Relaxed structures from a DFT study of interstitial W in MgAl2O4 (Fd-3m)

They can include metastable forms and reference structures, such as a clean host or a free molecule. Learned potentials proposed many of the starting structures, and made any amorphous part.

A periodic cell (Al24Mg12O48W, charge +4, atomic moments summing to 1.9 μB), relaxed in r2SCAN with forces of up to 0.27 eV/Å left:
85
Lattice="-8.0847 -4.0424 4.0424 -4.0424 4.0424 8.0847 -4.0424 8.0847 -4.0424" pbc="T T T"
Al -4.029 6.093 -2.041
O -6.035 6.209 -1.947
O -9.958 3.939 -0.106
O -4.164 6.216 -0.139
O -6.077 7.96 -0.132
Al -2.063 2.087 0.018
Al -8.068 3.979 0.016
Al -5.983 6.003 0.011
O -3.994 1.932 0.129
O -6.183 4.164 0.098
O -7.956 6.026 0.091
Mg -7.056 1 1.039
Mg -11.076 5.084 0.98
O -10.24 1.94 1.886
O -2.197 1.935 1.934
O -7.973 4.137 1.896
O -6.183 5.946 1.896
Mg -7.709 9.965 1.862
Al -10.112 0.027 2.037
O -4.013 0.121 2.039
Al -1.947 0.068 1.986
Al -4.075 2.138 1.965
Al -6.071 4.055 2.023
O -8.129 7.988 2.008
O -12.25 3.956 2.114
Al -8.067 5.971 2.081
O -9.945 6.174 2.115
Mg -4.433 -1.856 2.186
O -8.213 -0.072 2.167
O -5.959 2.164 2.152
O -4.169 3.972 2.152
Mg -9.096 3.01 3.029
Mg -5.087 7.111 3.009
O -10.036 -0.077 3.947
O -5.959 3.945 3.949
O -8.147 6.177 3.917
O -9.883 7.923 3.86
O -8.231 -1.902 3.955
Al -8.137 -0.002 4.047
W -4.049 0.006 4.044
Al -6.162 2.107 4.037
O -4.188 2.081 3.955
Al -12.089 4.069 4.043
Al -4.075 4.132 4.032
Al -10.078 6.023 4.031
O -7.987 10.004 3.995
O -10.192 4.145 4.144
O -11.996 5.97 4.135
Al -8.032 8.048 4.099
O -6.065 0.151 4.18
O -7.98 1.894 4.187
O -6.178 8.219 4.161
Mg -10.939 8.965 4.929
Mg -11.132 1.058 5.061
Mg -7.069 5.066 5.075
O -12.013 4.139 5.923
O -10.211 5.966 5.926
O -8.011 8.247 5.945
O -7.976 0.111 5.976
O -6.106 1.899 5.994
O -3.963 3.987 5.955
Al -12.118 6.029 6.041
Al -6.152 -0.045 6.104
Al -8.113 2.016 6.09
Al -10.115 4.041 6.054
O -9.987 2.127 6.204
O -8.174 3.904 6.188
O -13.962 6.227 6.181
O -5.973 6.186 6.207
O -12.222 8.164 6.177
Mg -9.15 -1.017 7.11
Mg -9.114 7.084 7.058
Mg -5.245 3.187 7.203
O -12.185 6.173 7.947
O -10.007 3.933 7.973
Al -8.153 4.103 8.035
Al -10.198 2.03 8.067
O -8.198 2.148 8.138
Al -14.072 6.08 8.108
O -10.269 0.128 8.195
O -12.086 1.937 8.227
O -6.3 4.229 8.273
O -10.307 1.883 9.993
Al -10.114 0.013 10.109
Al -12.151 2.081 10.134

A periodic cell (Al24Mg12O48W, charge +2, atomic moments summing to 1.8 μB), relaxed in r2SCAN with forces of up to 0.35 eV/Å left:
85
Lattice="-8.0847 -4.0424 4.0424 -4.0424 4.0424 8.0847 -4.0424 8.0847 -4.0424" pbc="T T T"
Al -4.028 6.075 -2.043
O -6.024 6.191 -1.924
O -5.948 7.963 -0.152
O -9.973 3.962 -0.081
O -4.141 6.185 -0.139
Al -2.031 2.052 -0.017
Al -8.074 4.03 0.044
Al -5.992 6.016 0
O -3.951 1.93 0.087
O -6.161 4.174 0.13
O -7.936 5.971 0.151
Mg -7.066 1.008 1.041
Mg -11.109 5.103 0.975
Mg -6.358 8.558 1.74
Al -1.958 0.055 1.939
O -3.891 0.161 1.887
O -10.206 1.906 1.892
O -2.148 1.935 1.882
O -7.965 4.164 1.935
O -6.174 6.051 1.917
Al -10.099 0.011 2.036
Al -4.068 2.108 1.963
Al -6.062 4.056 2.044
O -8.217 -0.101 2.122
O -5.985 2.172 2.121
O -12.223 3.945 2.109
O -4.171 3.984 2.132
Al -8.118 6.006 2.094
O -10.008 6.151 2.158
O -8.232 7.921 2.157
Mg -4.497 -1.714 2.312
Mg -9.114 3.035 3.036
Mg -4.963 6.963 3.144
O -8.221 -1.886 3.937
O -10.014 -0.091 3.926
O -4.24 2.156 3.862
O -5.979 3.966 3.944
O -9.961 7.922 3.926
Al -8.102 0.007 4.044
Al -12.097 4.059 4.011
O -8.192 6.155 3.966
O -6.186 8.229 4.005
W -4.089 0.059 4.051
Al -6.154 2.091 4.054
Al -4.051 4.012 4.077
Al -10.105 6.036 4.053
Al -8.094 8.072 4.078
O -6.208 0.181 4.242
O -8.024 1.922 4.172
O -10.234 4.138 4.19
O -12.012 5.969 4.17
O -7.984 9.994 4.157
Mg -11.006 9.03 4.942
Mg -11.107 1.021 5.05
Mg -7.086 5.042 5.1
O -12.165 4.17 5.946
O -7.968 8.205 5.945
O -8.027 0.116 6.001
O -6.24 1.921 6.016
O -3.964 4.133 5.976
O -10.239 5.953 5.969
Al -6.15 -0.008 6.112
Al -8.125 2.018 6.079
Al -10.132 4.042 6.091
Al -12.099 6.139 6.08
O -10.024 2.135 6.211
O -8.225 3.914 6.192
O -5.966 6.203 6.158
O -13.972 6.264 6.215
O -12.22 8.145 6.2
Mg -9.147 -1.038 7.102
Mg -5.058 3.015 7.065
Mg -9.104 7.089 7.07
O -10.031 3.931 7.975
Al -8.101 4.087 8.048
O -12.201 6.209 7.981
Al -10.162 1.995 8.091
O -8.238 2.155 8.136
Al -14.131 6.13 8.116
O -10.236 0.091 8.208
O -12.015 1.854 8.246
O -6.185 4.171 8.159
O -10.286 1.874 9.996
Al -10.173 -0.008 10.11
Al -12.137 2.018 10.137

A periodic cell (Al24Mg12O48W), relaxed in r2SCAN with forces of up to 0.40 eV/Å left:
85
Lattice="-8.0847 -4.0424 4.0424 -4.0424 4.0424 8.0847 -4.0424 8.0847 -4.0424" pbc="T T T"
Al -6.063 8.027 -2.052
Al -4.04 6.046 -1.991
O -5.952 6.145 -1.932
O -5.961 7.922 -0.16
O -10.009 3.929 -0.082
O -4.162 6.147 -0.115
Al -1.996 2.007 -0.002
Al -8.09 4.015 -0.009
O -6.18 4.095 0.039
O -7.96 5.865 0.045
Al -6.073 6.021 -0.038
O -3.899 1.904 0.105
Mg -6.339 9.736 0.356
Mg -7.103 0.982 1.011
Mg -11.179 4.986 0.996
W -8.51 8.764 1.355
O -6.096 5.838 1.816
O -3.932 0.102 1.867
Al -6.041 4.046 1.92
O -7.987 4.168 1.889
O -10.232 1.925 1.982
O -2.136 1.892 2.009
Al -4.077 2.017 1.977
O -5.981 2.187 2.036
Al -8.052 6.064 1.964
O -8.207 -0.115 2.14
Al -10.107 0.013 2.081
O -12.252 3.905 2.149
O -4.123 3.911 2.1
O -10.181 5.994 2.295
Al -10.353 7.791 2.312
O -7.306 7.813 2.325
Mg -9.172 3.132 2.998
Mg -5.238 7.115 2.989
Mg -5.019 -0.958 3.105
O -5.99 4.023 3.825
O -6.22 0.324 3.922
Al -6.26 2.18 3.894
O -4.201 2.188 3.879
O -8.229 6.164 3.939
O -8.169 -1.877 3.959
O -9.984 -0.125 3.977
Al -8.07 0.056 3.984
Al -4.1 4.105 4.013
O -8.107 1.981 4.101
Al -12.163 3.988 4.056
O -10.155 7.824 4.11
Al -8.047 8.106 4.078
O -10.286 4.124 4.224
O -12.259 5.923 4.189
Al -10.097 5.963 4.157
O -7.958 10.015 4.246
O -6.101 8.227 4.316
Mg -11.125 1.024 5.049
Mg -7.066 5.054 5.066
Mg -11.18 9.104 5.119
O -6.233 2.19 5.748
O -7.963 0.188 5.896
O -3.946 4.197 5.946
Al -8.08 2.113 6.011
O -12.074 4.13 5.982
O -10.283 5.9 6.002
O -7.98 8.169 5.978
Al -10.178 4.006 6.122
Al -12.17 6.051 6.117
Al -14.172 8.106 6.116
O -9.998 2.11 6.196
O -8.254 3.985 6.174
O -14.062 6.208 6.222
O -5.95 6.167 6.198
O -12.276 7.952 6.184
Mg -9.059 -0.881 6.95
Mg -5.006 2.951 7.032
Mg -9.096 7.027 7.053
O -8.178 2.117 7.938
O -9.999 3.916 8.001
O -12.257 6.167 8.001
Al -10.114 2.023 8.096
Al -8.075 4.034 8.073
Al -14.158 6.057 8.138
O -10.239 0.025 8.197
O -12.032 1.938 8.165
O -6.135 4.146 8.186
O -10.195 1.92 9.994
Al -12.13 2.039 10.098

A periodic cell (Al24Mg12O48W, charge -2), relaxed in r2SCAN with forces of up to 0.32 eV/Å left:
85
Lattice="-8.0847 -4.0424 4.0424 -4.0424 4.0424 8.0847 -4.0424 8.0847 -4.0424" pbc="T T T"
Al -6.045 8.012 -2.093
Al -2.047 4.049 -2.007
Al -4.032 6.029 -2.041
O -5.92 6.102 -2.001
O -5.943 7.829 -0.259
Al -6.025 5.991 -0.092
O -4.126 6.118 -0.149
Al -2.002 2.005 -0.023
O -9.963 4.001 -0.017
Al -8.063 4.052 0.024
O -6.131 4.09 0.043
O -7.875 5.88 -0.02
O -3.908 1.907 0.089
Mg -6.408 9.352 0.758
Mg -11.236 4.996 0.976
Mg -7.067 0.993 1.06
W -8.768 8.701 1.39
O -6.045 5.855 1.792
O -3.914 0.101 1.865
O -2.08 1.879 1.88
Al -5.997 4.071 1.925
O -7.949 4.233 1.896
Al -7.966 6.264 1.896
O -10.212 1.93 1.98
Al -3.995 2.023 2.005
O -5.925 2.218 2.048
O -8.242 -0.109 2.112
O -12.252 3.861 2.114
O -4.07 3.923 2.1
O -7.031 7.997 2.101
O -10.529 5.864 2.463
Al -10.433 7.634 2.456
Mg -9.184 3.2 2.96
Mg -5.227 7.125 2.983
Mg -5.021 -0.936 3.155
O -6.305 0.373 3.813
O -5.927 4.016 3.819
Al -7.982 8.185 3.837
O -8.185 -1.87 3.91
O -10.021 -0.127 3.92
Al -6.289 2.191 3.88
O -3.992 2.188 3.881
O -8.189 6.198 3.899
Al -8.112 0.062 3.99
Al -12.165 3.981 4.03
Al -4.013 4.071 4.024
O -8.156 2.01 4.076
Al -10.037 5.93 4.196
O -10.55 7.647 4.22
O -7.888 10.097 4.219
O -10.287 4.099 4.266
O -12.497 5.792 4.324
O -6.093 8.254 4.276
Mg -11.084 1.031 5.042
Mg -7.056 5.028 5.039
Mg -11.234 9.118 5.121
O -6.305 2.264 5.701
O -8.063 0.162 5.897
O -7.987 8.182 5.894
Al -8.111 2.081 6.008
O -12.051 4.107 6.025
O -3.926 4.201 5.962
O -10.274 5.871 6.037
Al -10.192 3.994 6.15
Al -12.164 6.075 6.142
Al -14.147 8.144 6.15
O -10.011 2.125 6.215
O -8.273 3.996 6.168
O -5.966 6.157 6.168
O -12.267 7.981 6.247
O -14.032 6.307 6.338
Mg -5.017 2.907 7.001
Mg -9.069 7.044 7.008
Mg -9.082 -0.995 7.069
O -8.175 2.155 7.933
O -9.997 3.92 8.026
Al -10.102 2.03 8.116
Al -8.075 4.049 8.065
O -6.142 4.126 8.138
O -12.214 6.195 8.055
O -10.18 0.138 8.231
O -12.027 1.938 8.179
Al -14.115 6.112 8.175
O -10.196 1.957 10.027
Al -12.137 2.049 10.084

A periodic cell (Al24Mg12O48W, charge -4, atomic moments summing to 1.2 μB), relaxed in r2SCAN with forces of up to 0.30 eV/Å left:
85
Lattice="-8.0847 -4.0424 4.0424 -4.0424 4.0424 8.0847 -4.0424 8.0847 -4.0424" pbc="T T T"
Al -6.046 8.016 -2.08
Al -2.049 4.085 -2.016
O -5.909 6.094 -2.043
Al -3.997 6.091 -2.02
O -6.004 7.774 -0.252
Al -6.028 5.962 -0.102
O -4.115 6.134 -0.146
Al -1.996 2.005 -0.02
O -9.914 4.043 -0.03
Al -7.995 4.026 -0.008
O -6.059 4.084 -0.025
O -7.869 5.839 0.004
O -3.892 1.9 0.094
Mg -6.556 9.251 0.85
Mg -11.16 5.088 1.043
Mg -7.071 1.036 1.094
O -7.767 4.064 1.834
O -5.963 5.834 1.752
O -3.913 0.098 1.883
O -2.087 1.88 1.879
Al -5.931 4.07 1.884
Al -8.133 6.257 1.864
O -10.17 1.976 2.011
Al -3.967 2.017 2.032
O -5.853 2.22 2.03
O -8.261 -0.091 2.101
O -4.012 3.92 2.102
O -12.241 3.934 2.17
Al -10.627 7.373 2.248
O -7.143 7.873 2.166
O -9.767 5.408 2.417
Mg -9.223 3.396 2.905
Mg -5.289 7.101 3.011
Mg -5.019 -0.918 3.226
O -6.368 0.449 3.761
O -5.885 4.048 3.795
Al -7.952 8.264 3.835
O -8.217 -1.886 3.864
O -10.055 -0.117 3.886
O -4.002 2.19 3.904
Al -6.336 2.256 3.85
Al -8.159 0.103 3.981
O -8.197 2.125 4.039
Al -3.988 4.066 4.032
O -10.958 7.298 3.977
Al -12.23 3.972 4.095
O -8.109 6.251 4.065
Al -9.89 5.875 4.191
O -6.079 8.322 4.28
O -7.811 10.237 4.281
O -10.366 4.095 4.356
O -12.714 5.686 4.374
Mg -11.069 8.984 4.916
Mg -11.05 1.058 5.052
Mg -7.01 4.969 5.079
W -4.935 0.648 5.523
O -6.362 2.383 5.681
O -8.261 0.289 5.829
O -7.975 8.25 5.904
Al -8.154 2.126 5.993
O -3.923 4.209 5.959
O -10.277 5.915 6.024
O -12.088 4.121 6.111
Al -12.202 6.074 6.1
Al -10.239 4.03 6.207
O -8.314 4.037 6.2
O -5.977 6.173 6.157
O -12.222 7.992 6.191
Al -14.126 8.16 6.152
O -10.057 2.186 6.257
O -14.06 6.319 6.357
Mg -4.994 2.887 7.026
Mg -8.999 7.024 6.98
Mg -9.029 -1.025 7.114
O -8.169 2.156 7.943
O -12.19 6.195 8.013
Al -10.093 2.042 8.142
O -9.997 3.946 8.073
Al -8.073 4.043 8.093
O -6.144 4.124 8.143
O -10.169 0.159 8.241
O -12.028 1.948 8.193
Al -14.082 6.175 8.197
O -10.196 1.978 10.044
Al -12.141 2.055 10.086

A periodic cell (Al24Mg12O48W, charge +6), relaxed in r2SCAN with forces of up to 0.23 eV/Å left:
85
Lattice="-8.0847 -4.0424 4.0424 -4.0424 4.0424 8.0847 -4.0424 8.0847 -4.0424" pbc="T T T"
Al -2.036 4.055 -1.987
Al -4.011 6.101 -2.032
O -6.077 6.251 -1.893
O -9.948 3.964 -0.084
O -4.188 6.269 -0.128
O -6.217 8.071 -0.095
Al -2.07 2.026 -0.04
Al -8.076 3.943 0.031
Al -6.001 6.05 -0.01
O -4.008 1.869 0.097
O -6.193 4.227 0.13
O -8.012 6.223 0.069
Mg -11.097 5.106 0.965
Mg -7.056 0.982 1.052
Mg -6.165 8.505 1.843
Al -1.932 0.056 1.929
O -10.218 1.904 1.889
O -2.247 1.89 1.899
Al -4.085 2.193 1.872
O -7.961 4.202 1.894
O -6.201 6.111 1.882
O -8.132 8.062 1.879
Al -6.069 4.1 2.034
O -4.053 0.057 2.124
O -12.252 3.986 2.144
Al -8.106 6.011 2.078
O -9.958 6.219 2.104
Mg -4.412 -1.933 2.174
O -8.233 -0.097 2.158
O -5.948 2.174 2.18
O -4.178 3.988 2.173
Mg -9.109 3.033 2.996
Mg -4.935 6.957 3.165
O -9.882 7.96 3.847
O -10.1 -0.112 3.948
O -5.953 3.978 3.947
O -8.149 6.236 3.898
O -8.26 -1.893 3.964
Al -8.256 -0.019 4.037
W -4.191 0.159 4.015
O -4.158 2 3.969
Al -6.27 2.198 4.047
Al -11.998 4.1 4.001
Al -10.066 6.053 4.039
O -6.202 8.238 3.966
O -6.029 0.081 4.125
O -8.035 1.861 4.13
Al -4.041 4.105 4.103
O -11.979 5.991 4.134
Al -8.061 8.112 4.144
O -10.178 4.162 4.16
O -8.006 10.01 4.165
Mg -10.912 9.01 4.926
Mg -11.147 1.068 5.048
Mg -7.099 5.089 5.078
O -8.028 0.089 5.933
O -6.237 1.865 5.914
O -12.166 4.171 5.905
O -10.214 5.964 5.936
O -3.988 4.125 5.974
O -7.994 8.228 5.971
Al -6.223 -0.018 6.131
Al -8.165 2 6.056
O -8.202 3.886 6.136
Al -10.116 4.049 6.072
Al -12.076 6.16 6.054
O -10.029 2.136 6.203
O -5.987 6.206 6.166
O -13.962 6.269 6.196
O -12.17 8.152 6.203
Mg -9.175 -1.051 7.086
Mg -5.099 3.009 7.055
Mg -9.129 7.093 7.077
O -10.007 3.925 7.966
Al -8.128 4.051 7.955
O -12.185 6.172 7.97
Al -10.163 2.001 8.091
O -8.208 2.132 8.122
Al -14.132 6.134 8.109
O -10.255 0.086 8.204
O -6.263 4.139 8.202
O -12.004 1.883 8.277
O -10.274 1.874 10.015
Al -10.203 -0.021 10.114
Al -12.136 2.026 10.161

A periodic cell (Al24Mg12O48W, charge -3, atomic moments summing to 0.8 μB), relaxed in r2SCAN with forces of up to 0.29 eV/Å left:
85
Lattice="-8.0847 -4.0424 4.0424 -4.0424 4.0424 8.0847 -4.0424 8.0847 -4.0424" pbc="T T T"
Al -6.037 8.007 -2.089
Al -2.049 4.05 -2.006
Al -4.002 6.04 -2.035
O -5.889 6.095 -2.023
O -5.942 7.808 -0.256
O -4.101 6.119 -0.152
O -7.811 5.833 -0.102
Al -5.99 5.969 -0.118
Al -1.996 1.995 -0.022
O -9.936 4.014 -0.008
Al -8.035 4.039 0.008
O -6.094 4.064 0.027
O -3.9 1.902 0.088
Mg -6.483 9.293 0.812
Mg -11.23 4.995 0.972
Mg -7.06 0.984 1.082
O -6.005 5.844 1.753
Al -7.945 6.326 1.806
O -3.908 0.096 1.862
O -2.075 1.876 1.88
Al -5.981 4.076 1.906
O -7.929 4.239 1.873
O -10.178 1.938 2.005
Al -3.987 2.019 2.008
O -5.918 2.232 2.037
O -8.251 -0.12 2.11
O -12.25 3.867 2.125
O -4.051 3.921 2.098
O -7.025 7.943 2.151
O -10.635 5.855 2.503
Al -10.486 7.616 2.472
Mg -9.176 3.241 2.958
Mg -5.251 7.122 2.982
Mg -4.992 -0.937 3.206
O -6.333 0.399 3.757
O -5.925 4.038 3.799
Al -7.956 8.254 3.768
O -8.187 -1.873 3.909
O -10.022 -0.135 3.916
Al -6.304 2.215 3.865
O -4.014 2.197 3.874
O -8.212 6.197 3.912
Al -8.118 0.068 3.987
Al -12.175 3.988 4.035
Al -4.01 4.07 4.025
O -8.173 2.029 4.07
Al -10.028 5.939 4.197
O -10.682 7.607 4.221
O -10.293 4.104 4.276
O -6.068 8.275 4.292
O -7.827 10.159 4.259
O -12.57 5.756 4.358
Mg -11.069 1.031 5.044
Mg -7.065 5.026 5.032
Mg -11.234 9.121 5.131
W -4.82 0.624 5.427
O -6.335 2.332 5.681
O -8.112 0.174 5.886
O -7.971 8.2 5.905
Al -8.118 2.089 6.005
O -12.048 4.095 6.046
O -3.922 4.204 5.966
O -10.282 5.872 6.04
Al -12.179 6.065 6.138
O -10.016 2.135 6.223
Al -10.199 4.001 6.159
O -8.288 4.011 6.176
O -5.969 6.15 6.167
O -12.272 7.962 6.241
Al -14.144 8.135 6.157
O -14.035 6.297 6.36
Mg -4.988 2.854 6.999
Mg -9.045 7.029 6.986
Mg -9.065 -1.02 7.101
O -8.174 2.157 7.934
O -9.995 3.92 8.038
Al -10.1 2.03 8.125
Al -8.068 4.045 8.068
O -6.133 4.117 8.137
O -12.193 6.191 8.061
O -10.179 0.141 8.234
O -12.027 1.939 8.182
Al -14.084 6.126 8.197
O -10.189 1.958 10.035
Al -12.135 2.045 10.087

A periodic cell (Al24Mg12O48W, charge -1, atomic moments summing to 0.8 μB), relaxed in r2SCAN with forces of up to 0.30 eV/Å left:
85
Lattice="-8.0847 -4.0424 4.0424 -4.0424 4.0424 8.0847 -4.0424 8.0847 -4.0424" pbc="T T T"
Al -6.049 8.022 -2.087
Al -2.035 4.057 -1.994
Al -4.034 6.041 -2.028
O -5.928 6.119 -1.984
O -5.936 7.851 -0.244
Al -6.034 5.998 -0.078
O -4.134 6.127 -0.141
Al -2.007 2.011 -0.021
O -9.975 3.991 -0.041
Al -8.072 4.045 0.012
O -6.15 4.093 0.044
O -7.902 5.887 -0.001
O -3.915 1.908 0.091
Mg -6.398 9.403 0.707
Mg -7.078 0.993 1.037
Mg -11.221 4.996 0.981
W -8.711 8.698 1.396
O -6.067 5.846 1.802
O -3.922 0.1 1.866
O -2.105 1.881 1.896
Al -6.011 4.056 1.927
O -7.964 4.222 1.897
Al -7.982 6.179 1.918
O -10.218 1.933 1.975
Al -4.019 2.018 1.998
O -8.226 -0.105 2.124
O -5.944 2.199 2.055
O -12.248 3.878 2.121
O -4.093 3.917 2.102
O -7.085 7.986 2.111
O -10.416 5.906 2.414
Al -10.45 7.672 2.428
Mg -9.167 3.164 2.979
Mg -5.239 7.132 2.979
Mg -5.027 -0.956 3.102
O -5.952 4.009 3.831
O -8.185 -1.874 3.92
O -10.005 -0.121 3.936
O -6.259 0.329 3.88
Al -6.262 2.176 3.895
O -4.059 2.181 3.888
O -8.194 6.215 3.879
Al -8.017 8.166 3.938
Al -8.094 0.052 3.992
Al -12.154 3.983 4.033
Al -4.041 4.08 4.022
O -8.12 1.987 4.095
Al -10.06 5.932 4.191
O -10.365 7.717 4.199
O -7.919 10.076 4.216
O -10.277 4.101 4.254
O -12.398 5.844 4.279
O -6.108 8.253 4.285
Mg -11.102 1.024 5.045
Mg -7.067 5.054 5.035
Mg -11.217 9.118 5.12
O -6.262 2.196 5.74
O -8.049 0.153 5.918
O -7.985 8.181 5.908
Al -8.097 2.087 6.016
O -12.063 4.118 6.004
O -3.933 4.2 5.955
O -10.27 5.873 6.027
Al -10.186 3.991 6.14
Al -12.157 6.073 6.139
Al -14.151 8.14 6.135
O -10.005 2.117 6.202
O -8.258 3.988 6.16
O -5.966 6.167 6.171
O -12.262 7.978 6.224
O -14.03 6.295 6.313
Mg -9.129 -0.977 7.042
Mg -5.022 2.959 7.018
Mg -9.08 7.047 7.02
O -8.179 2.143 7.935
O -9.999 3.92 8.015
O -12.225 6.192 8.038
Al -10.115 2.029 8.103
Al -8.079 4.046 8.062
O -6.148 4.137 8.149
O -10.206 0.122 8.222
O -12.041 1.941 8.17
Al -14.128 6.105 8.163
O -10.202 1.947 10.009
Al -12.14 2.05 10.083

A periodic cell (Al24Mg12O48W, charge +1, atomic moments summing to 0.9 μB), relaxed in r2SCAN with forces of up to 0.41 eV/Å left:
85
Lattice="-8.0847 -4.0424 4.0424 -4.0424 4.0424 8.0847 -4.0424 8.0847 -4.0424" pbc="T T T"
Al -4.06 6.039 -1.988
Al -6.073 8.031 -2.045
O -5.977 6.154 -1.907
O -10.032 3.906 -0.086
O -4.184 6.16 -0.109
O -5.989 7.957 -0.133
Al -1.995 2.01 -0.001
Al -8.109 4.012 0.003
Al -6.1 6.043 -0.009
O -3.898 1.904 0.097
O -6.202 4.118 0.051
O -8.004 5.885 0.125
Mg -6.279 9.826 0.275
Mg -7.107 0.985 0.991
Mg -11.152 5 1.015
W -8.453 8.827 1.297
O -3.935 0.106 1.868
Al -4.085 2.02 1.949
Al -6.04 4.041 1.924
O -7.985 4.112 1.908
O -6.109 5.845 1.853
O -10.251 1.912 1.967
O -2.143 1.896 2.022
O -5.983 2.175 2.036
O -8.193 -0.108 2.144
Al -10.102 0.007 2.086
O -12.259 3.912 2.148
O -4.132 3.916 2.091
Al -8.036 5.963 2.057
O -10.054 6.072 2.226
Al -10.358 7.861 2.253
O -7.483 7.722 2.405
Mg -9.186 3.095 3.007
Mg -5.186 7.103 3.001
Mg -5.022 -0.983 3.071
O -5.987 4.008 3.838
Al -6.26 2.175 3.887
O -4.201 2.206 3.85
O -8.159 -1.871 3.975
O -9.982 -0.123 3.984
Al -8.081 0.055 3.981
O -6.195 0.303 3.954
Al -4.103 4.124 4.004
O -8.239 6.103 4.006
O -10.053 7.886 4.041
O -8.085 1.975 4.102
Al -12.165 3.991 4.053
O -12.209 5.963 4.15
Al -10.106 5.985 4.136
O -10.291 4.141 4.194
Al -8.035 8.027 4.17
O -7.995 9.948 4.232
O -6.111 8.194 4.305
Mg -11.137 1.031 5.036
Mg -7.043 5.04 5.097
Mg -11.161 9.092 5.109
O -6.207 2.151 5.765
O -7.965 0.202 5.883
O -3.947 4.201 5.937
Al -8.098 2.112 6.008
O -12.071 4.148 5.963
O -10.287 5.926 5.984
O -7.979 8.158 6.027
Al -10.169 4.02 6.102
Al -12.169 6.055 6.117
Al -14.178 8.099 6.113
O -10.006 2.115 6.184
O -8.24 3.967 6.174
O -14.084 6.181 6.193
O -5.931 6.171 6.206
O -12.282 7.957 6.184
Mg -9.069 -0.845 6.908
Mg -4.999 2.984 7.054
Mg -9.117 7.025 7.08
O -8.174 2.105 7.931
O -9.995 3.924 7.984
O -12.274 6.162 7.992
Al -10.109 2.033 8.087
Al -8.076 4.034 8.071
Al -14.177 6.032 8.122
O -10.245 0.005 8.19
O -12.016 1.941 8.165
O -6.137 4.152 8.195
O -10.194 1.91 9.982
Al -12.121 2.043 10.101

A periodic cell (Al24Mg12O48W, charge +3, atomic moments summing to 2.8 μB), relaxed in r2SCAN with forces of up to 0.21 eV/Å left:
85
Lattice="-8.0847 -4.0424 4.0424 -4.0424 4.0424 8.0847 -4.0424 8.0847 -4.0424" pbc="T T T"
Al -4.025 6.079 -2.041
O -6.047 6.203 -1.916
O -9.966 3.959 -0.084
O -4.157 6.207 -0.137
O -6.015 7.989 -0.117
Al -2.043 2.047 -0.015
Al -8.075 4.018 0.043
Al -5.995 6.021 -0.001
O -3.971 1.915 0.106
O -6.17 4.188 0.132
O -7.955 6.029 0.114
Mg -7.067 1.005 1.046
Mg -11.106 5.101 0.976
Mg -6.252 8.497 1.811
O -3.948 0.118 1.947
Al -1.963 0.053 1.942
O -10.208 1.906 1.893
O -2.18 1.919 1.894
O -7.965 4.181 1.923
O -6.177 6.076 1.911
Al -10.104 0.009 2.047
Al -4.081 2.124 1.961
Al -6.064 4.065 2.046
O -8.222 -0.102 2.131
O -5.984 2.178 2.134
O -12.241 3.953 2.121
O -4.174 3.985 2.147
Al -8.11 6.014 2.086
O -9.987 6.172 2.138
O -8.183 7.975 2.086
Mg -4.428 -1.823 2.233
Mg -9.11 3.037 3.028
Mg -4.941 6.942 3.167
O -10.031 -0.095 3.935
O -4.231 2.132 3.899
O -5.976 3.97 3.947
O -8.175 6.178 3.941
O -9.93 7.925 3.89
O -8.232 -1.889 3.95
Al -8.126 0.002 4.042
W -4.128 0.086 4.042
Al -12.083 4.072 4.008
Al -10.092 6.038 4.044
O -6.181 8.226 3.995
Al -6.175 2.11 4.056
Al -4.047 4.019 4.092
Al -8.079 8.086 4.08
O -6.184 0.17 4.207
O -8.026 1.913 4.165
O -10.225 4.143 4.184
O -12.003 5.975 4.16
O -7.989 10 4.16
Mg -10.968 9.011 4.919
Mg -11.118 1.031 5.051
Mg -7.09 5.053 5.099
O -12.169 4.164 5.94
O -7.975 8.208 5.946
O -8.025 0.11 5.987
O -6.244 1.914 6.002
O -3.965 4.131 5.987
O -10.231 5.954 5.959
Al -6.165 -0.004 6.102
Al -8.135 2.016 6.072
Al -10.127 4.04 6.089
Al -12.09 6.145 6.072
O -10.026 2.132 6.213
O -8.222 3.91 6.188
O -5.972 6.202 6.167
O -13.972 6.254 6.207
O -12.203 8.146 6.196
Mg -9.155 -1.042 7.096
Mg -5.073 3.019 7.069
Mg -9.108 7.088 7.075
O -10.033 3.927 7.976
Al -8.12 4.079 8.041
O -12.198 6.207 7.975
Al -10.159 1.992 8.097
O -8.227 2.144 8.141
Al -14.131 6.13 8.116
O -10.235 0.087 8.215
O -6.215 4.162 8.18
O -12.003 1.848 8.269
O -10.269 1.877 10.014
Al -10.18 -0.016 10.114
Al -12.131 2.017 10.153
